DFT results

At the AFQMC level, AgAlSe2 (R-3m) shows a cohesion energy of 3.588 eV/atom.
According to r2SCAN0, orthorhombic Na₂SiP₂ (Ibam, orthorhombic) has a theoretical min. direct gap of 2.893 eV.
At the GGA-PBEsol level, orthorhombic Zr₃HfTi₂Ge₂Si (Amm2, orthorhombic) shows a polycrystalline longitudinal elastic wave velocity vl of 5.846 km s⁻¹, a transverse acoustic velocity vT in polycrystalline form of 3.370 km s⁻¹ and a Debye characteristic temperature from elastic data of 424.6 K.
According to GGA-PBEsol, orthorhombic ordered RbAl₀.₇₅Ga₀.₂₅Si₀.₅Ge₀.₅ (Imm2, orthorhombic) (remark: doubtful: the gap is so narrow that the bands may be inverted) has a mh* (harmonic average over directions) of 0.083 m_0.
At the HSE06 level, trigonal CaLaPd₂Sb₂ (P3̄m1, trigonal) shows a near-Fermi-level density of states (DOS, window half-width ≈ 0.2 eV) of 0.286 states/eV per atom, a polycrystalline shear modulus in the Voigt-Reuss-Hill approximation of 29.48 GPa, an E_Hill of 77.48 GPa, an elastic constant C11 of 146.0 GPa, an elastic constant C12 of 94.41 GPa and an elastic constant C13 of 35.45 GPa.
At the vdW-DF level, MgSbO2F (P21/m) (-1% uniaxial strain along [001]) shows a V/N of 15.0 Å^3/atom.
According to PET-OMAD-S (machine-learned potential), rhombohedral ordered Mg₀.₂Hg₀.₈S₀.₈Se₀.₂ (R3m, rhombohedral) has a compression modulus of 56 GPa.
At the GGA-PBEsol level, tetragonal V₃PdCu (I4mm, tetragonal) shows a V/N of 12.9 Å^3/atom.
According to r2SCAN+rVV10, BaCa3S4 (Cmmm) has a V/N of 25.3 Å^3/atom.
According to GGA-PBEsol, trigonal DyMn₂O₆ (P3̄1m, trigonal) (remark: not the ground state) has a magnetic moment per atom of 1.16 μ_B/atom.
According to r²SCAN, monoclinic Sr₂ZnO₂Br₂ (C2/m, monoclinic) (lattice parameters set to Sr₂ZnO₂I₂ values) (remark: without LO-TO splitting) has a maximum zone-center phonon frequency (no LO-TO splitting) of 665 cm⁻¹.
According to GLLB-SC, orthorhombic B₄P₃N (Imm2, orthorhombic) (+3% (010) biaxial strain, out-of-plane dimension fixed) has a theoretical min. direct gap of 1.247 eV.
At the HSE06 level, BaMg2Sb2 (P-3m1) shows a theoretical min. direct gap of 2.100 eV.
According to SOGGA11, rhombohedral Be₂CdZn₂Se₅ (R3m, rhombohedral) (remark: doubtful: it includes the strain energy of another functional's geometry) has a formation enthalpy of -0.59 eV/atom.
According to r2SCAN+rVV10, rhombohedral KFePb₂O₆ (R3, rhombohedral) (remark: not the ground state) has a largest single-site spin moment (m_max) of 2.388 Bohr magnetons.
At the GGA-PBEsol level, rhombohedral InGa₄Al₂P₇ (R3m, rhombohedral) shows a transverse acoustic velocity vT in polycrystalline form of 3.519 km s⁻¹ and a Debye characteristic temperature from elastic data of 422.6 K.
According to WC, trigonal Sr₂CaSe₃ (P3̄m1, trigonal) has a V/N of 28.3 Å^3/atom.
At the GGA-PBEsol level, tetragonal Sr₄NiAu (P4/mmm, tetragonal) shows a V/N of 33.6 Å^3/atom.
According to MACE-MPA-0 (machine-learned potential), cubic Na₂TiTeO₆ (Fm3̄m, cubic) has a polycrystalline shear modulus in the Voigt-Reuss-Hill approximation of 99.79 GPa, an E_Hill of 246.1 GPa, an elastic constant C11 of 315.3 GPa, an elastic constant C12 of 72.59 GPa, an elastic constant C44 of 87.53 GPa and a Poisson's ratio (Voigt–Reuss–Hill average) of 0.233.
According to GGA-PBEsol, rhombohedral Ti₂Mn₂Ru (R3̄m, rhombohedral) has a transverse acoustic velocity vT in polycrystalline form of 2.627 km s⁻¹ and a Debye characteristic temperature from elastic data of 376.8 K.
According to LDA, hexagonal ordered Rb₀.₅Cs₀.₅ScSe₂ (P6̄m2, hexagonal) has a V/N of 26.5 Å^3/atom.
At the r²SCAN level, tetragonal MgAg₂SiS₄ (I4̄2m, tetragonal) (P = 1 GPa) shows a V/N of 21.4 Å^3/atom.
According to HSE06+BSE, hexagonal CaSiTeO₆ (P6̄c2, hexagonal) (under uniaxial strain of +4.5% in the [0001] direction) has a lowest direct exciton binding energy of 1.170 eV, an optical gap (lowest bright exciton) of 4.696 eV and a refractive index at 589 nm including excitonic effects of 1.880.
At the GGA-PBEsol level, cubic aluminum nitride (AlN) (Fm3̄m, cubic) (biaxial ε∥ = -2.4%, (001) plane) shows a V/N of 8.0 Å^3/atom. In experiments on unstrained AlN (P63mc), the volume is 10.43 Å³/atom (diffraction).
At the GGA-PBEsol level, hexagonal Ta₄SnC₂As (P6̄m2, hexagonal) shows an elastic constant C33 of 312.1 GPa, an elastic constant C44 of 132.2 GPa, a Poisson's ratio (Voigt–Reuss–Hill average) of 0.294, a polycrystalline longitudinal elastic wave velocity vl of 5.018 km s⁻¹, a transverse acoustic velocity vT in polycrystalline form of 2.710 km s⁻¹ and a Debye characteristic temperature from elastic data of 367.9 K.
According to HISS, tetragonal Y₂Sc₂Si₂N (I4/mmm, tetragonal) has a V/N of 19.6 Å^3/atom.
At the PET-OMat-S (machine-learned potential) level, RuRh2Ga3 (P4/mmm) shows a V/N of 13.9 Å^3/atom.
According to PET-OMat-S (machine-learned potential), trigonal NbMoSi₂ (P3m1, trigonal) has a polycrystalline shear modulus in the Voigt-Reuss-Hill approximation of 43.38 GPa, an E_Hill of 119.9 GPa, an elastic constant C11 of 165.3 GPa, an elastic constant C12 of 152.7 GPa, an elastic constant C13 of 168.8 GPa and an elastic constant C33 of 302.3 GPa.
At the vdW-DF3-opt1 level, orthorhombic ruthenium diboride (biaxial ε∥ = +0.5%, (100) plane) shows a V/N of 9.0 Å^3/atom. Measurements on unstrained RuB2 (Pmmn) find a volume of 8.97 Å³/atom (diffraction).
According to sX-LDA, orthorhombic Br₃F (Cmc2₁, orthorhombic) has a theoretical bandgap of 2.48 eV.
According to GGA-PBEsol, hexagonal ScAuGe (P6₃mc, hexagonal) (under uniaxial strain of -0.5% in the [112̄0] direction) has a lattice parameter a of 4.314 angstrom, a unit-cell edge length c of 6.793 angstrom, a ρ of 9.581 g/cm3, a mean nearest-neighbour (NN) spacing of 2.656 angstrom, a shortest Ge–neighbor distance in the first coordination shell of 2.573 angstrom and a distance from germanium to the furthest atom in its first coordination sphere of 3.214 angstrom. As measured, unstrained ScAuGe (P63mc) has a = 4.308 Å (Guinier powder X-ray diffraction).
At the r2SCAN-L level, La3AlO (Pm-3m) shows a near-Fermi-level density of states (DOS, window half-width ≈ 0.2 eV) of 0.623 states/eV per atom.